ZnTbCsSe3 (space group Cmcm, #63) | GW (G0W0 from r2SCAN) (remark: 4f levels left out) | calculated bandgap energy 3.78 eV
PtLa2CaO6 (space group P2_1/c, #14) | r2SCAN+rVV10 | volume 13.7 Å³/atom
half-Heusler IrHfSb | HSE06 | calculated bandgap energy 1.69 eV
AgErP2Se6 (space group P-31c, #163) | r2SCAN+rVV10 | density 5.35 g/cm^3 | formation energy with respect to competing phases -26 meV/atom
FeWCl6 (space group R3) | r2SCAN+U+rVV10 | calculated bandgap energy 1.34 eV
Ga2CuRh3 (space group P-3m1, #164) | r2SCAN | formation energy with respect to competing phases -13 meV/atom
TiZn (space group P4/mmm) | r2SCAN | bulk modulus B 117 GPa
PbLi2O2 (space group Pm, #6) | r2SCAN | net spin moment 0.00 μ_B/atom
AlLaF6 (space group R-3m, #166) | r2SCAN0 | volume 11.3 Å³/atom
WMn2O5 (space group I4_1/amd, #141) | r2SCAN+U | transport spin polarization for the optimal current direction 0.0 % | max. AM spin splitting 0.00 eV | average AM spin splitting 0.000 eV | E(lowest non-altermagnetic order) − E(lowest altermagnetic order) -0.3 meV per magnetic atom
TiRaO3 (space group R3m, #160) | r2SCANh | calculated bandgap energy 4.17 eV
Cu3Te2 (space group P4mm, #99) | r2SCAN+rVV10 | net spin moment 0.00 μ_B/atom
OsNaF6 (space group R-3, #148) | r2SCAN+rVV10 | net spin moment 0.00 μ_B/atom
Zr2CaN2 (space group P-3m1, #164) | r2SCAN | formation energy per atom -1.32 eV/atom
AuCsF4 (space group P4/mbm, #127) | HSE06 | calculated lowest direct bandgap 4.82 eV
Hf2BiNaO6 (space group R3, #146) | HSE06 | volume 13.5 Å³/atom
AlHf5Te2 (space group I4/mcm, #140) | r2SCAN+rVV10 | net spin moment 0.00 μ_B/atom
Co15Mn2La2 (space group R-3m, #166) | r2SCAN | maximum on-site magnetic moment 3.52 μB | spontaneous magnetization 1.44 T | absolute DOS spin polarization at EF 44 % | min(E_non-FM) − EFM 91 meV per magnetic atom
RbTlS (space group I-4m2) | PBE | calculated lowest direct bandgap 1.89 eV
SnLaCa (space group P6_3/mmc, #194), spin-paired calculation | r2SCAN | formation energy per atom -0.69 eV/atom
SnCs4SeCl4 (space group P-1, #2) | r2SCAN+rVV10 | calculated lowest direct bandgap 2.11 eV
CuEu2LiN2 (space group P4_2/mnm, #136) | r2SCAN | density 6.86 g/cm^3 | formation energy with respect to competing phases 20 meV/atom | cohesion energy 4.00 eV/atom | D(EF) 0.34 per eV per atom
VCuK2Se4 (space group Fddd, #70), spin-paired calculation | PBE | volume 28.7 Å³/atom; vs measured: VCuK2Se4 (Fddd): volume = 27.39 Å³/atom (293 K, diffraction)
Bi4TeS2 (space group R3m, #160) | r2SCAN | net spin moment 0.00 μ_B/atom
Zr15O2 (space group P-31m, #162) | r2SCAN | formation energy per atom -0.66 eV/atom
Sn2Pt2Pa (space group P2_1/m, #11), spin-paired calculation | r2SCAN | density 12.83 g/cm^3 | cohesion energy 5.48 eV/atom | D(EF) 0.61 per eV per atom
BaIn2Te4 (space group I422) | HSE06 | calculated lowest direct bandgap 1.92 eV
Mn2SbN3 (space group Cmc2_1, #36) | r2SCAN+rVV10 | formation energy per atom -0.15 eV/atom
AlIrZr (space group P-62m, #189) | r2SCAN | density 9.91 g/cm^3 | cohesion energy 6.47 eV/atom | D(EF) 0.553 per eV per atom
TiPbSr2O6 (space group I4/m, #87) | r2SCANh | volume 13.1 Å³/atom
PdFeOCl3 (space group Cm, #8) | r2SCAN+U+rVV10 | maximum on-site magnetic moment 3.59 μB | spontaneous magnetization 0.00 T | min(E_non-FM) − EFM -225.3 meV per magnetic atom
Ir5VSc2B2 (space group P4/mbm, #127), double counting: fixed, kelvin: 600 | PBEsol+DMFT at 600 K with a fixed double counting, paramagnetic | paramagnetic DMFT band gap 0.0 eV | DMFT mass renormalization 1.4 | γ_DMFT per f.u. 18.1 mJ/(mol K²) | largest PM-state long-lived site magnetic moment along one axis calculated with DMFT 0.8 μB | maximum DMFT instantaneous local moment √⟨m_z²⟩ 1.92 μB